Within HSE06, CdInPS (space group R3m, rhombohedral) (+2.4% uniaxial strain along [0001]) is found to have a computed smallest direct gap of 1.416 eV.
Within HSE06, Ag2ZnBr4 (space group I-4) is found to have a computed band gap of 3.36 eV.
Rh2AgSn (space group Fm-3m, cubic) was studied in PBEsol, where its computed band gap equals 0.00 eV.
Within r2SCAN, FeCo2Rh (space group I-4m2, tetragonal) (at 4 GPa) is found to have a net moment of 1.90 μB per atom.
Within LDA, WV2Cr (space group P4mm) is found to have a density of states within about 0.4 eV of the Fermi level of 0.944 states/eV per atom.
Within PBEsol+D3(BJ), MgZn4Se2Te3 (space group R3m, rhombohedral) is found to have a mean electron mass of 0.11 electron masses.
Ti2Pt2GeSi (space group R3m, rhombohedral) was studied in r2SCAN, where its energy of formation equals -1.02 eV per atom.
chalcopyrite magnesium silicon arsenide was studied in HSE06, where its computed band gap equals 1.84 eV. When MgSiAs2 (I-42d) is measured, the optical gap is 1.83 eV (at an unstated temperature).